Calculated properties

We ran M05 on Ba3SiO5 [P-43m] and found that its computed smallest direct gap is 5.564 eV. When WNbSi [Pmmn] is calculated with optB88-vdW, the density of states within about 0.2 eV of the Fermi level is 0.553 states/eV per atom. When monoclinic ordered In0.5Al0.5P0.25As0.75 [Cm, monoclinic] is calculated with r2SCAN, the computed smallest direct gap is 1.367 eV. When trigonal SnTaS3Se [P3m1, trigonal] is calculated with HSE06, the density of states within about 0.2 eV of the Fermi level is 0.289 states/eV per atom. We ran PBEsol on hexagonal NaBaAs [P-6m2, hexagonal] and found that its density is 4.314 g/cm³, its mean distance to the nearest neighbour is 3.050 Å, its lattice constant a is 4.825 Å, its lattice constant c is 4.492 Å and its mean distance from the Na site to its 3 nearest neighbours is 2.785 Å. We ran MACE-MPA-0 (machine-learned potential) on tetragonal Co2Ni2GePb [P4mm, tetragonal] and found that its lowest optical phonon at the zone centre (negative if imaginary) is 52.31 cm⁻¹. We ran AM05 on cubic MnCo2Al [Fm-3m, cubic] (biaxial ε∥ = +2.4%, (111) plane) and found that its net magnetic moment is 1.01 μB per atom. Experiment gives unstrained MnCo2Al (Fm-3m) a saturation moment per atom of 1.002 μB (polycrystal, 4.2 K, magnetisation at 70 kOe). We ran rSCAN on hexagonal BaCuGa [P-6m2, hexagonal] and found that its density of states within about 0.2 eV of the Fermi level is 1.034 states/eV per atom and its mean Fermi velocity is 3.515 10⁵ m/s.